[DFT-r2SCAN] Cu2O (Pn-3m): volume = 12.8 Å³/atom; vs experiment: volume 12.97 Å³/atom (diffraction)
[r2SCAN+rVV10] Mg2Ag3 (I4/mmm): volume = 17.6 Å³/atom
[the study of adsorption in HSE06 (starting from r2SCAN's structures)] HfNbC₂ (R-3m), (10-14) face: adsorption energy of O by HSE06 = 0.246 eV
[DFT-r2SCAN] WCo₂B₄ (Immm): formation energy = -0.29 eV/atom
[DFT-r2SCAN] NaTlBaO₃ (Cc): volume = 16.3 Å³/atom
[r2SCAN+rVV10] Hf₅AgSn₃ (P6₃/mcm): net magnetic moment = 0.00 μB/atom
[DFT-r2SCAN] Ti₅Sn₄ (P6₃/mcm), (11-20) face: surface energy = 1.34 J/m2
[RPBE] Mn₅Al₂Ge (I4/mmm), (114) face: adsorption energy of H by RPBE = -0.70 eV, adsorption energy of N by RPBE = -0.66 eV, adsorption energy of H less that of N by RPBE = -0.033 eV
[r2SCAN+rVV10] Mg₃Hg₂S₅ (I-4m2): volume = 23.6 Å³/atom
[r2SCAN+D4] TiTe₃ (P2₁/m), (10-3) face (remark: perhaps lowered by a distortion): surface energy = 0.22 J/m2
[DFT-r2SCAN] Ag₂Zn₂F₇ (Fd-3m) (remark: the magnetic order is undecided): largest atomic moment = 0.34 μB, magnetisation = 0.08 T, size of the spin polarisation at Fermi level = 100 %, lead of parallel spins over the best other order = 6 meV per magnetic atom
[DFT-r2SCAN] GeSe₂ (Fdd2): electronic permittivity by r2SCAN = 6.15
[DFT-HSE06] AlSiSe (R-3m): calculated band gap = 1.76 eV
[r2SCAN+rVV10] MgPtIn (Pnma), (012) surface: surface energy = 1.31 J/m2
[DFT-r2SCAN] V₅Ge₃ (I4/mcm), (100) face: work function = 3.54 eV
[DFT-r2SCAN] CaPdIn (P-62m): bulk modulus = 69 GPa
[r2SCAN+rVV10] Ca2Ge (Fm-3m): density = 2.79 g/cm³, energy above competing phases = 10 meV/atom, cohesive energy = 3.56 eV/atom
[r2SCAN+rVV10] Si₂Te (Cmcm): net magnetic moment = 0.00 μB/atom
[DFT-r2SCAN] Dy₂InTe (P6₃/mmc) (remark: 4f moments left out): net magnetic moment = 0.00 μB/atom
[r2SCAN+rVV10] 1T''-NbTe₂, neutral Te vacancy (VTe), Te-rich: formation energy = 2.21 eV
[DFT-HSE06] Ag₂GaAlS₄ (I-4): formation energy = -0.77 eV/atom
[r2SCAN+rVV10] AgSb₂F₁₂ (P-1): formation energy = -2.26 eV/atom
[r2SCAN+rVV10] Mg₂Al₂Se₃S₂ (P-3m1): density = 3.39 g/cm³, energy above competing phases = 1 meV/atom, cohesive energy = 4.14 eV/atom
[DFT-r2SCAN] Sm2HgO4 (C2/m), (001) surface (remark: 4f levels left out): ionization energy = 6.24 eV